formula	symmetry	measured	method	result
GaYBa₂Te₅	Cmc2₁	a = 4.441, b = 20.035, c = 14.053 Å (153 K, diffraction, on the paper's own axes)	PBE0	cell parameter a 4.473 angstrom; b-axis length 20.435 angstrom; lattice constant c 14.213 angstrom
NbInO₄	P2/c	a = 4.843, b = 5.771, c = 5.149 Å (powder X-ray diffraction at ambient conditions, on the paper's own axes)	vdW-DF2	cell parameter a 4.951 angstrom; b-axis length 5.973 angstrom; lattice constant c 5.293 angstrom; unit cell parameter beta 91.01 deg
Pt₂Gd	Fd3̄m	a = 7.577 Å (C15 Cu2Mg type)	AM05	cell parameter a 7.607 angstrom
sillenite Bi₁₂SiO₂₀	-	a = 10.104 Å (cubic, 296 K)	vdW-DF2	cell parameter a 10.486 angstrom
Bi₂I₄O₁₃	P2₁2₁2₁	a = 5.683, b = 12.394, c = 16.849 Å (163 K, diffraction, on the paper's own axes)	r2SCANh	cell parameter a 5.760 angstrom; b-axis length 12.361 angstrom; lattice constant c 16.889 angstrom
CsCl-type CuSc	-	a = 3.256 Å (diffraction)	revPBE+D3	cell parameter a 3.180 angstrom
Nowotny–Juza CdLiP	-	a = 6.1 Å (MgAgAs type)	r2SCAN0	cell parameter a 6.071 angstrom
rock-salt VN	Fm-3m	a = 4.126 Å (cubic face-centred (γ), X-ray diffraction)	DFT-HSE06	cell parameter a 4.182 angstrom
Heusler AlVMn₂	Fm3̄m	a = 5.932 Å (L2_1)	DFT (LDA)	cell parameter a 5.678 angstrom
hcp Hf	P6₃/mmc	a = 3.188, c = 5.042 Å (α, hcp, 273 K)	vdW-DF3-opt2	cell parameter a 3.168 angstrom; lattice constant c 5.015 angstrom
ZnCs₂Ge₃S₈	P2₁/c	-	DFT (LDA)	cell parameter a 7.120 angstrom; b-axis length 16.661 angstrom; lattice constant c 14.255 angstrom; unit cell parameter beta 123.33 deg
EuKPSe₄	P2₁/m	a = 6.847, b = 6.952, c = 9.044 Å (crystal structure refinement, on the paper's own axes)	HSE06+D3	cell parameter a 6.731 angstrom; b-axis length 6.897 angstrom; lattice constant c 8.727 angstrom; unit cell parameter beta 108.09 deg
Cs2Ag2TiS4	P42/mcm	a = 6.024, c = 13.566 Å (153 K, diffraction)	r2SCANh	cell parameter a 6.069 angstrom; lattice constant c 13.775 angstrom
Hg₂SO₄	P2/c	a = 6.28, b = 4.427, c = 8.367 Å (X-ray diffraction, on the paper's own axes)	DFT-r2SCAN	cell parameter a 6.339 angstrom; b-axis length 4.453 angstrom; lattice constant c 8.402 angstrom; unit cell parameter beta 92.22 deg
NbN	Fm-3m	a = 4.392 Å (NaCl type)	DFT-r2SCAN	cell parameter a 4.411 angstrom
Na₂B₈O₁₃	P2₁/c	-	MS2	cell parameter a 8.426 angstrom; b-axis length 17.785 angstrom; lattice constant c 6.511 angstrom; unit cell parameter beta 95.75 deg
Pb5S2I6	C2/m	a = 14.338, b = 4.437, c = 14.552 Å (single crystal, single-crystal X-ray diffraction, on the paper's own axes)	DFT-PBE	cell parameter a 15.073 angstrom; b-axis length 4.510 angstrom; lattice constant c 15.103 angstrom; unit cell parameter beta 98.88 deg
BiTlS₂	R3̄m	a = 4.1, c = 21.9 Å (x-ray diffraction)	revPBE+D3	cell parameter a 4.076 angstrom; lattice constant c 22.097 angstrom
L21 AlHfPd₂	-	a = 6.376 Å (polycrystal, powder XRD)	DFT-PBE	cell parameter a 6.428 angstrom
half-Heusler BiPdGd	-	a = 6.68 Å (single crystal, XRD on crystal facets)	revPBE	cell parameter a 6.829 angstrom
CoB	Pnma	a = 5.247, b = 3.045, c = 3.954 Å (Guinier powder XRD, on the paper's own axes)	r2SCAN+rVV10	cell parameter a 5.100 angstrom; b-axis length 3.041 angstrom; lattice constant c 3.876 angstrom
marcasite-type CrSb₂	-	a = 6.034, b = 6.866, c = 3.266 Å (polycrystal, X-ray diffraction, on the paper's own axes)	vdW-DF3-opt2	cell parameter a 6.002 angstrom; b-axis length 6.859 angstrom; lattice constant c 3.293 angstrom
ferberite (WFeO₄)	-	a = 4.725, b = 5.696, c = 4.95 Å (neutron powder diffraction, on the paper's own axes)	BEEF-vdW	cell parameter a 4.741 angstrom; b-axis length 5.789 angstrom; lattice constant c 5.006 angstrom; unit cell parameter beta 89.27 deg
CrCs₂O₄	Pnma	a = 8.363, b = 6.226, c = 11.135 Å (diffraction, on the paper's own axes)	revPBE	cell parameter a 8.824 angstrom; b-axis length 6.583 angstrom; lattice constant c 11.874 angstrom
Ti₂Sm₂O₅S₂	I4/mmm	a = 3.819, c = 22.964 Å (diffraction)	vdW-DF-cx	cell parameter a 3.809 angstrom; lattice constant c 22.921 angstrom
1:2 ordered perovskite Nb₂MgBa₃O₉	-	a = 5.775, c = 7.088 Å (1:2 ordered hexagonal perovskite)	r2SCAN+D4	cell parameter a 5.773 angstrom; lattice constant c 7.085 angstrom
Hg₃AsS₄Cl	P6₃mc	a = 7.451, c = 9.003 Å (hexagonal)	DFT-r2SCAN	cell parameter a 7.511 angstrom; lattice constant c 9.263 angstrom
phenacite-type MoLi₂O₄	-	a = 14.338, c = 9.588 Å	PBE+D3	cell parameter a 14.311 angstrom; lattice constant c 9.553 angstrom
ZnTe	F-43m	a = 6.102 Å (sphalerite, 298 K)	DFT-PBE	cell parameter a 6.181 angstrom
zinc blende CuBr	-	a = 5.69 Å (γ, 298 K)	HSEsol	cell parameter a 5.629 angstrom
LaCsP₄O₁₂	P2₁	-	DFT-r2SCAN	cell parameter a 7.273 angstrom; b-axis length 9.354 angstrom; lattice constant c 8.898 angstrom; unit cell parameter beta 99.42 deg
Ba2V2Te2O11	P21/m	-	DFT-PBEsol	cell parameter a 7.455 angstrom; b-axis length 7.644 angstrom; lattice constant c 9.526 angstrom; unit cell parameter beta 93.63 deg